Mn2Ge (P63/mmc), +1% biaxial strain in the (0001) plane by r2SCAN → magnetic moment per atom 2.2 Bohr magnetons per atom
MnGa (Pm-3m) by WC → magnetic moment per atom 1.4 Bohr magnetons per atom
CoPt₂Cu intermetallic (Pmmm) by rev-vdW-DF2+SOC → magnetic moment per atom 0.6 Bohr magnetons per atom
BaSrFe₂O₆ (barium strontium iron oxide) (Fm3̄m) by r2SCAN → magnetic moment per atom 0.8 Bohr magnetons per atom
GdCuMnGe₂ (gadolinium copper manganese germanide) (I4̄m2), -3.6% biaxial strain in the (100) plane by PBEsol → magnetic moment per atom 2.0 Bohr magnetons per atom
antiperovskite Co₃CuN by SOGGA11 → magnetic moment per atom 0.8 Bohr magnetons per atom
Mn2CoGa (F-43m), +1.6% biaxial strain in the (111) plane by PBEsol (remark: doubtful) → magnetic moment per atom 0.5 Bohr magnetons per atom; vs experimental value: unstrained Mn2CoGa (F-43m): saturation moment per atom 0.525 μB (5 K, magnetometry)
Cu2 Mn1 S2 Se2 Ti1 (Fmm2) by LDA+U (remark: not the ground state) → magnetic moment per atom 0.6 Bohr magnetons per atom